Li2Mg (#63), (100) facet, 7.3 Å thick film / r2SCAN+D3(BJ) / surface energy 0.7 J/m2
Hg2CdTe3 (#5) / DFT-PBEsol / calculated band gap 0.4 eV
MgZn2S2Se (#156) / PET-OMAD-S (machine-learned potential) / bulk modulus 63 GPa
Ca6Ge2SO (#12) / DFT-r2SCAN / bulk modulus 50 GPa
ScNbS2Se2 (#156) / PBE+D3(BJ) / density of states within about 0.4 eV of the Fermi level 0.700 states/eV per atom
YScGaN3 (#156) / DFT-PBEsol / lattice constant a 3.233 Å / lattice constant c 7.689 Å
Pt2Si3 (#194), (0001) facet, 6.0 Å thick film / DFT-PBE / surface energy 1.2 J/m2
ZnSiN2 (R-3m), (11-20) surface, 8.5 Å film / HSE06@PBE / electron affinity 3.6 eV
Sn2SSe (R-3m), (11-20) surface, 8.4 Å film / DFT-PBE / electron affinity 3.7 eV
Ta3WS8, atomically thin sheet / DFT-PBEsol / work function 6.1 eV
SrCa3Pb12 (#229) / DFT-r2SCAN / energy of formation -0.4 eV/atom
beta-GaS (P63/mmc), sheet, 1 layer / rev-vdW-DF2 / ionization energy 6.5 eV; vs lab value: GaS (P63/mmc): ionisation energy = 6.5 eV
CuPt-ordered InAlP2 (R3m), (11-20) surface, 6.0 Å film / HSE06@PBE / electron affinity 4.7 eV
Ti2AlN MAX phase, indium-for-aluminum substitution, sublattice concentration 1/8 / DFT-r2SCAN / substitution energy 0.4 eV
CsRbSnCl6 (#216) / DFT-PBEsol / shear modulus (Hill average) 6.39 GPa / Young's modulus (Hill average) 16.19 GPa / highest zone-centre vibration of the computed cell 296.1 cm⁻¹ / energy of mixing from Cs2SnCl6 and Rb2SnCl6 in the Fm-3m structure 1.525 meV/atom / Poisson's ratio (Hill average) 0.267 / longitudinal speed of sound in a polycrystal 2.431 km/s
WTiC2 (#166), neutral vacant titanium site, 28 atoms per supercell, pure elements as reference / SevenNet-0 (machine-learned potential) / defect formation energy 5.4 eV
K2TiF6 (P-3m1), (10-10) surface, 14.8 Å film / DFT-r2SCAN / mean distance to the nearest neighbour 2.065 Å / distance between the film's outermost nuclei 12.98 Å / shortest distance between two atoms 1.851 Å
MnNiP2S6 (C2) / rev-vdW-DF2 / largest spin moment on one atom 4.065 μB
Zn3SSeTe (#156), neutral sulfur on the selenium site, 24 atoms per supercell, pure elements as reference / PBE+D3 (remark: doubtful: it includes the strain energy of another functional's geometry) / defect formation energy -0.3 eV
WMoSi4 (#67), (110) facet, 3.9 Å thick film / DFT-PBE / surface energy 2.4 J/m2
rock-salt HfN (#225), neutral vacant hafnium site, supercell size: 54 atoms / DFT-PBEsol (remark: doubtful) / density of states within about 0.4 eV of the Fermi level 0.245 states/eV per atom
MgCr2O4 (#227), neutral vacant magnesium site, supercell size: 28 atoms / DFT-r2SCAN (remark: not the ground state) / calculated widest gap near the Fermi level 1.586 eV / calculated gap between filled and empty levels 0.000 eV; vs lab value: MgCr2O4 (Fd-3m): band gap = 2.98 eV (nanostructure)
diamond-cubic Ge, (111) facet, H-passivated thin film, t = 13.1 Å / DFT-PBEsol / distance between the film's outermost nuclei other than H 10.56 Å / shortest distance between two atoms other than H 2.450 Å
BN, (110) film, about 9 Å thick, with Ga for the outermost B / DFT-PBE / work function 3.1 eV
NbCrAlC (#186) / DFT (LDA) / lattice constant a 2.958 Å / lattice constant c 13.03 Å
ZnWO4, (001) film, about 7 Å thick / DFT-HSE06 / ionization energy 8.7 eV
Ga5P2As3 (#160) / DFT-PBEsol / lattice constant a 3.939 Å / lattice constant c 48.24 Å / density 4.883 g/cm³ / mean distance to the nearest neighbour 2.396 Å / shortest distance between two atoms 2.356 Å
tetragonal LaVO4 (I41/amd), Sn substituting for V, 1 in 6 / DFT-PBE / lattice constant a 7.529 Å / lattice constant c 6.673 Å / mean distance from the doped site to its 4 nearest neighbours 1.962 Å / change in volume per atom 1.898 %
AlN (F-43m), (110) surface, 7.8 Å film / DFT-r2SCAN / surface energy 2.6 J/m2
YPtZn (#107) / DFT-PBEsol / elastic constant C13 104.4 GPa / elastic constant C33 143.9 GPa / elastic constant C44 29.75 GPa / Poisson's ratio (Hill average) 0.380 / longitudinal speed of sound in a polycrystal 3.831 km/s / transverse speed of sound in a polycrystal 1.687 km/s
InGaP2 (P3m1), (11-20) surface, 8.0 Å film / PBEsol+D3(BJ) / electron affinity 3.7 eV
Ni2TlS2 (I4/mmm), (101) surface, 3.6 Å film / DFT (LDA) / work function 4.7 eV